Computed values

According to r²SCAN+U, NiIn2O5 (R-3) has a magnetic moment per atom of 0.0 Bohr magnetons per atom.
At the r2SCAN level, PtSi2O6 (I4/mmm) (remark: the magnetic order is undecided) shows a magnetic moment per atom of 0.0 Bohr magnetons per atom.
At the a study of an altermagnet's splitting in HSE06 (with r²SCAN+U's k-mesh correction) level, tetragonal Li2V3O5 (P42/m) (remark: from a coarse k-mesh) shows a HSE06-calculated average altermagnetic (AM) splitting of opposite-spin bands of 0.171 eV.
At the r²SCAN+rVV10 level, a (331) slab of elpasolite Cs2KEuF6 (remark: may be polar) shows a surface energy γ of 0.4 J/m^2.
According to r²SCAN+rVV10, rhombohedral PmBr3 (R-3) has a ΔEf of -2.1 eV/atom.
At the r²SCAN+rVV10 level, tetragonal Li2Ba4TiTcO6F6 (I4/mmm) shows a density ρ of 5.91 g/cc, a signed distance to the hull of all other phases (positive above) of 53 meV per atom and a cohesive energy Ec of 5.68 eV/atom.
According to r²SCAN+rVV10, triclinic ScTaO3S (P-1) has an average volume per atom of 13 A^3/atom.
In experiments on Li2O (Fm-3m), the optical gap is 6.6 eV (optical absorption). According to r2SCAN, Li2O (P63/mmc) has a calculated energy band gap of 6.4 eV.